Computed values

Within hybrid DFT (HSE06), Ti$_{3}$Li in P4/mmm is found to have a density of states within about 0.2 eV of the Fermi level of 0.643 states/eV per atom and a mean Fermi velocity of 2.637 10⁵ m/s.

Within WC, Mg2Cd3SeS4 in Cm (remark: doubtful: it includes the strain energy of another functional's geometry) is found to have an energy of mixing from Mg2Cd3Se5 and Mg2Cd3S5 in the Cm structure of 10.82 meV/atom.

BaCaAs2 in P-6m2 was studied in optB88-vdW, where its volume equals 31.6 Å³/atom.

Within DFT (r2SCAN), Au$_{3}$Cu in P6$_{3}$/mmc is found to have a formation energy of -0.02 eV/atom. When Au3Cu (phase not stated) is measured, the formation enthalpy is -0.0417 eV/atom (298 K).

Within TPSS, B2 FeSi ((110) plane strained biaxially by +2%, remaining dimensions unchanged) is found to have an energy relative to the unstrained cell of 14.51 meV/atom and a mean in-plane stress, positive in tension of 10.68 GPa.

Within DFT-PBEsol, BaCa$_{2}$Al in P4/mmm (remark: without LO-TO splitting) is found to have a highest zone-center phonon of 210 cm-1.

Within vdW-DF3-opt1, LaAgCu4 in F-43m is found to have a density of states within about 0.2 eV of the Fermi level of 0.506 states/eV per atom.

Within r2SCAN-L, FeB-type HfSi in Pnma (under 5 GPa pressure) is found to have a volume of 16.4 Å³/atom. Experimentally, HfSi (Pnma) at ambient pressure has a volume of 16.97 Å³/atom (diffraction).

Within DFT-PBEsol, AuBiW$_{2}$O$_{8}$ in P-1 is found to have a lowest optical phonon at the zone centre (negative if imaginary) of 44.54 cm⁻¹, a mean electronic relative permittivity of 6.326 and a long-wavelength refractive index (mean over directions) of 2.515.

YPt2Pd in P4/mmm was studied in DFT-PBEsol, where its density of states within about 0.2 eV of the Fermi level equals 0.744 states/eV per atom, its mean Fermi velocity equals 3.740 10⁵ m/s, its shear modulus (Hill average) equals 77.49 GPa, its Young's modulus (Hill average) equals 203.2 GPa, its elastic constant C11 equals 252.7 GPa and its elastic constant C12 equals 144.9 GPa.

HfGe2 in Cmcm (+1% uniaxial strain along [001]) was studied in MACE-MPA-0 (machine-learned potential), where its lowest optical phonon at the zone centre (negative if imaginary) equals 77.81 cm⁻¹.

CaMn$_{2}$NAs in Cmcm was studied in DFT (r2SCAN), where its formation energy equals -0.89 eV/atom.

ZnMoO$_{4}$ in P2$_{1}$/c (ε$_{biax}$ = -1% in the (001) plane) was studied in r2SCAN+D3(BJ), where its mean electronic relative permittivity equals 2.323 and its long-wavelength refractive index (mean over directions) equals 1.524.

MgZn$_{5}$Te$_{6}$ in P3m1 (ε$_{biax}$ = +1.6% in the (10-10) plane) was studied in evGW0@PBEsol, where its computed smallest direct gap equals 2.224 eV.

Cl in Cmce (under 2 GPa pressure) was studied in HSE06+D3, where its computed smallest direct gap equals 4.271 eV.

Within LAK, FeNi$_{2}$MgN in P4/mmm is found to have a magnetic moment of 0.59 μB/atom.

Within HISS, Ti$_{2}$TaMo$_{3}$ in Cmmm (+2% [100] uniaxial strain) (remark: without LO-TO splitting) is found to have a highest zone-center phonon of 281 cm-1.

Within BEEF-vdW, Zr$_{4}$PdPtSi$_{4}$ in C2/m is found to have a volume of 17.1 Å³/atom.

Ru$_{3}$Pt in Pm-3m was studied in DFT (r2SCAN) (remark: doubtful), where its energy of mixing from Pt and Ru in the Fm-3m structure equals -18.68 meV/atom.

Within DFT-PBEsol, half-Heusler TaIrGe (ε$_{biax}$ = +2% in the (110) plane) is found to have a volume of 18.0 Å³/atom.

Within PBE0, Mg$_{4}$Zn$_{3}$HgAs$_{4}$ in P1 is found to have a computed band gap of 1.15 eV.

ZrNbVN$_{3}$ in P6$_{3}$22 was studied in DFT-PBEsol, where its volume equals 10.4 Å³/atom.

AgCuIn$_{2}$Se$_{4}$ in I-42m was studied in DFT-PBEsol, where its elastic constant C44 equals 25.76 GPa, its Poisson's ratio (Hill average) equals 0.360, its longitudinal speed of sound in a polycrystal equals 3.783 km/s, its transverse speed of sound in a polycrystal equals 1.769 km/s and its elastic Debye temperature equals 201.2 K.

Ti$_{3}$MnFe$_{2}$ in P4/mmm (under 4 GPa pressure) was studied in PBEsol+DMFT, where its largest lasting moment of a d shell in the paramagnet equals 0.441 μB, its largest instantaneous moment of a d shell equals 1.920 μB and its mass enhancement of the quasiparticles equals 1.403.

V2Ru3Zn in P4/mmm was studied in DFT (r2SCAN), where its density of states within about 0.2 eV of the Fermi level equals 0.625 states/eV per atom.

InSb (ε$_{biax}$ = +2% in the (001) plane) was studied in DFT (r2SCAN) (remark: without LO-TO splitting), where its highest zone-center phonon equals 170 cm-1. Experiment gives unstrained InSb (zinc blende, F-43m) a highest zone-centre phonon of 180 cm⁻¹ (Raman spectroscopy).

RuZn$_{2}$ in P4/mmm was studied in DFT-PBEsol, where its resistivity times mean free path, ρλ (along c) equals 11.96 10⁻¹⁶ Ω m², its Poisson's ratio (Hill average) equals 0.335, its longitudinal speed of sound in a polycrystal equals 4.943 km/s, its transverse speed of sound in a polycrystal equals 2.460 km/s and its elastic Debye temperature equals 321.8 K.

Within DFT (r2SCAN), Zn$_{2}$ZrN$_{2}$ in P-3m1 is found to have a density of 6.577 g/cm³, a mean distance to the nearest neighbour of 2.236 Å, a lattice constant a of 3.199 Å, a lattice constant c of 7.124 Å and a mean distance from the Zn site to its 3 nearest neighbours of 2.278 Å.

Within DFT-PBEsol, SrMgZrPt$_{2}$ in I-4m2 (lattice parameters set to SrMgTiPt$_{2}$ values) is found to have a density of states within about 0.2 eV of the Fermi level of 0.825 states/eV per atom, a Drude plasma energy (mean over directions) of 3.316 eV, a Drude plasma energy (in the basal plane) of 3.376 eV, a Drude plasma energy (along c) of 3.192 eV, a resistivity times mean free path, ρλ (mean over directions) of 16.21 10⁻¹⁶ Ω m² and a resistivity times mean free path, ρλ (in the basal plane) of 15.56 10⁻¹⁶ Ω m².

Ba$_{4}$N$_{2}$HI in R-3m (+2.25% [0001] uniaxial strain) was studied in WC, where its computed smallest direct gap equals 1.216 eV.

beta-MgAgSb (ε$_{biax}$ = +2.25% in the (100) plane) was studied in hybrid DFT (HSE06) (remark: without LO-TO splitting), where its highest zone-center phonon equals 191 cm-1.

Al$_{4}$N$_{3}$P in P3m1 (under 3 GPa pressure) was studied in DFT (LDA), where its volume equals 12.0 Å³/atom.